According to OFR2, NbTiMo4 in Cmm2 has an average DOS within approximately ±0.2 eV of the Fermi level of 0.828 states/eV per atom.
At the rSCAN level, In2Se in P-3m1 shows an average DOS within approximately ±0.2 eV of the Fermi level of 0.283 states/eV per atom and a mean Fermi speed of 8.303 10⁵ m/s.
At the OFR2 level, NaCa3Zn2 in P4mm, No. 99 shows an average DOS within approximately ±0.2 eV of the Fermi level of 0.685 states/eV per atom.
At the HSE06 level, LaMg4Ge3 in P4/mmm, No. 123 (lattice fixed to that of SrMg4Ge3) shows an average DOS within approximately ±0.2 eV of the Fermi level of 0.213 states/eV per atom.
According to v2-sregTM, VRuIrGa in F-43m (at 3 GPa) has an average DOS within approximately ±0.2 eV of the Fermi level of 0.724 states/eV per atom, a mean Fermi speed of 1.688 10⁵ m/s, a spin polarisation near the Fermi level of 94.29 % and a maximum site-projected spin moment of 0.950 μ_B.
At the mBEEF level, HfTiNS in P63mc shows an average DOS within approximately ±0.2 eV of the Fermi level of 0.413 states/eV per atom.
At the HSE06 level, OsPdP in F-43m, No. 216 shows an average DOS within approximately ±0.2 eV of the Fermi level of 0.288 states/eV per atom, a mean Fermi speed of 10.26 10⁵ m/s, a Hill shear modulus of 110.2 GPa, a Hill-averaged Young's modulus of 290.2 GPa, an elastic stiffness coefficient c11 of 532.7 GPa and an elastic stiffness coefficient c12 of 129.9 GPa.
According to r2SCAN, LaAuInGe2 in I-4m2 (on the lattice of LaAuAgGe2) has an average DOS within approximately ±0.2 eV of the Fermi level of 0.441 states/eV per atom, a direction-averaged Drude plasma frequency of 5.457 eV, an ab-plane unscreened plasma frequency of 4.284 eV, a ħω_p,c of 7.255 eV, a mean ρ0 × λ over crystal directions of 13.03 10⁻¹⁶ Ω m² and a basal-plane ρλ of 21.91 10⁻¹⁶ Ω m².
At the OFR2 level, Ta7Pt in I4/mmm, No. 139 (-1.5% strain along [100], no Poisson relaxation) shows an average DOS within approximately ±0.2 eV of the Fermi level of 0.691 states/eV per atom.
At the PBEsol level, Hf3TaC4 in I4/mmm, No. 139 shows an average DOS within approximately ±0.2 eV of the Fermi level of 0.202 states/eV per atom, a Hill shear modulus of 209.9 GPa, a Hill-averaged Young's modulus of 501.6 GPa, an elastic stiffness coefficient c11 of 590.8 GPa, an elastic stiffness coefficient c12 of 112.3 GPa and an elastic stiffness coefficient c13 of 114.2 GPa.
According to r²SCAN+rVV10, Co4HfNbSi4 in Cmmm, No. 65 has an average DOS within approximately ±0.2 eV of the Fermi level of 0.411 states/eV per atom.
At the PBEsol level, Na2FeO2 in P-3m1 (remark: not the ground state) shows an average DOS within approximately ±0.2 eV of the Fermi level of 0.461 states/eV per atom, a spin polarisation near the Fermi level of -79.33 % and a maximum site-projected spin moment of 3.812 μ_B.
At the LAK level, YGaH6 in R-3m, No. 166 ((0001) in-plane biaxial strain of +2%, no out-of-plane cell relaxation) shows an average DOS within approximately ±0.2 eV of the Fermi level of 0.049 states/eV per atom.
At the r2SCAN level, In3Ga2AsSb4 in R3m, No. 160 shows an average DOS within approximately ±0.2 eV of the Fermi level of 0.026 states/eV per atom.
According to r²SCAN-L, Ca4Au in Pm-3m, No. 221 (lattice fixed to that of Ca4Ni) has an average DOS within approximately ±0.2 eV of the Fermi level of 0.925 states/eV per atom.
According to r²SCAN+SOC, B19 WIr has an average DOS within approximately ±0.2 eV of the Fermi level of 0.597 states/eV per atom and a mean Fermi speed of 5.398 10⁵ m/s.
According to rSCAN, PtMn in Pm-3m, No. 221 (remark: not the ground state) has an average DOS within approximately ±0.2 eV of the Fermi level of 0.428 states/eV per atom, a mean Fermi speed of 7.449 10⁵ m/s, a spin polarisation near the Fermi level of -30.82 % and a maximum site-projected spin moment of 4.170 μ_B. As measured, PtMn (P4/mmm) has an ordered moment of 4.3 μB (powder, for Mn, 295 K, neutron diffraction).
According to PBEsol, BaLaCu2Sn2 in P-3m1, No. 164 has an average DOS within approximately ±0.2 eV of the Fermi level of 0.451 states/eV per atom, a Hill shear modulus of 28.37 GPa, a Hill-averaged Young's modulus of 72.25 GPa, an elastic stiffness coefficient c11 of 113.7 GPa, an elastic stiffness coefficient c12 of 23.62 GPa and an elastic stiffness coefficient c13 of 40.50 GPa.
According to HSE06, MgRhZn in Amm2, No. 38 ((100) in-plane biaxial strain of +3%, no out-of-plane cell relaxation) has an average DOS within approximately ±0.2 eV of the Fermi level of 0.219 states/eV per atom, a strain energy per atom of 21.20 meV per atom and a mean in-plane stress σ∥ (positive = tensile) of 7.037 GPa.
According to LDA, TaAlPt3 in Cmcm, No. 63 has an average DOS within approximately ±0.2 eV of the Fermi level of 0.337 states/eV per atom.
At the AM05 level, IrPtCuAl in Pmmm, No. 47 shows an average DOS within approximately ±0.2 eV of the Fermi level of 0.413 states/eV per atom and a mean Fermi speed of 4.124 10⁵ m/s.
At the PBEsol level, Fe2CoNi3 in P2/m, No. 10 (lattice fixed to that of Fe2CoPt3) shows an average DOS within approximately ±0.2 eV of the Fermi level of 0.982 states/eV per atom, a spin polarisation near the Fermi level of -64.99 % and a maximum site-projected spin moment of 2.926 μ_B.
According to r2SCAN, Ta3InB in Pm-3m has an average DOS within approximately ±0.2 eV of the Fermi level of 1.008 states/eV per atom, a direction-averaged Drude plasma frequency of 3.611 eV and a mean ρ0 × λ over crystal directions of 10.71 10⁻¹⁶ Ω m².
According to r2SCAN, CaC2-type YC2 ((001) in-plane biaxial strain of -2%) has an average DOS within approximately ±0.2 eV of the Fermi level of 0.243 states/eV per atom, a mean Fermi speed of 9.640 10⁵ m/s, a strain energy per atom of 9.864 meV per atom and a mean in-plane stress σ∥ (positive = tensile) of -5.993 GPa.